Computed values

We ran HSE on La2Ir2Pt2P3 (I-4m2) and found that its density of states N(E) averaged over approximately EF ± 0.4 eV is 0.257 states/eV per atom.

When MgRhCu2 (P4/mmm) is calculated with r²SCAN, the density of states N(E) averaged over approximately EF ± 0.4 eV is 0.499 states/eV per atom.

When CaZn4Si3 (P4/mmm) is calculated with PET-OMAD-S (machine-learned potential), the elastic stiffness constant C44 is 42.18 GPa and the Poisson's ratio νH in the Hill approximation is 0.320.

When DyMoB4 (Pbam) is calculated with GGA-PBEsol, the volume per atom is 10 Å³ per atom.

When Br_S in 1T-vanadium disulfide (1 in 18) is calculated with r2SCAN+D3(BJ), the density of states N(E) averaged over approximately EF ± 0.4 eV is 0.467 states/eV per atom, the spin polarization near EF is 64.40 %, the total spin moment per cell is 9.921 μB and the largest local spin magnetic moment μ_spin is 1.341 μB.

We ran LDA on Fe3Se4 (R-3) and found that its density of states N(E) averaged over approximately EF ± 0.4 eV is 0.734 states/eV per atom, its spin polarization near EF is 14.78 % and its largest local spin magnetic moment μ_spin is 1.354 μB. Measurements on Fe3Se4 (monoclinic Cr3S4 type, C2/m) find an ordered moment of 2.27 μB (powder, for Fe, 4.2 K, neutron diffraction).

When Li4AlGa3Se8 (I-4m2) is calculated with LDA (remark: doubtful: it includes the strain energy of another functional's geometry), the ΔH_mix relative to LiGaSe2 (P-4m2) and LiAlSe2 (P-4m2) is 0.382 meV atom⁻¹.

When the (110) facet of Zr2FeIn (P4/mmm) (11.1 Å film) is calculated with MACE-MPA-0 (machine-learned potential), the surface energy γ is 1.4 J m-2.

When the (100) facet of SrAg3Ga2 (C2/m) (14.8 Å film) is calculated with r²SCAN, the mean nearest-neighbour distance is 2.700 angstrom, the vertical distance between the film's topmost and bottommost nuclei is 12.78 angstrom and the minimum nearest-neighbour distance is 2.457 angstrom.

We ran r²SCAN on As_Nb in potassium niobate (KNbO3) (Pm) (1 in 6) and found that its calculated largest gap near EF is 2.374 eV and its calculated ε(lowest unoccupied) − ε(highest occupied) is 2.374 eV.

When CaPt6B2 (P6/mmm) is calculated with SG4, the calculated energy band gap is 0.0 eV.

We ran r²SCAN on In_Hg (site 1 of 2) in Hg2Zn4S5Se (P3m1) (1 in 6) (remark: doubtful) and found that its substitution energy is -0.2 eV.

When Al_Sn (next to 3 S and 3 Se) in Hf2Sn2S5Se3 (P3m1) (1 in 6) is calculated with vdW-DF-C09 (remark: doubtful: it includes the strain energy of another functional's geometry), the substitution energy is -1.0 eV.

We ran r²SCAN on O_i⁰ in InAl5N4P2 (Cm) (36-atom cell, from the pure elements) and found that its formation energy is -2.2 eV.

When β-cobalt aluminide is calculated with r²SCAN, the density of states N(E) averaged over approximately EF ± 0.4 eV is 0.440 states/eV per atom.

We ran HSE on the (101) facet of ZrNb4Mn5 (P4/mmm) (6.0 Å film) and found that its density of states N(E) averaged over approximately EF ± 0.2 eV is 0.438 states/eV per atom, its spin polarization near EF is -0.10 % and its largest local spin magnetic moment μ_spin is 4.222 μB.